First-principles data

In the lab, Ti (P63/mmc) shows a volume of 17.64 Å³/atom (diffraction). According to PBE, Ti (Cmcm) has a mean atomic volume of 17 Å³/atom.

When CdCl2 (R-3m) is measured, the volume is 24.94 Å³/atom (diffraction). At the revPBE+D3(BJ) level, CdCl2 (R-3m) shows a mean atomic volume of 25 Å³/atom.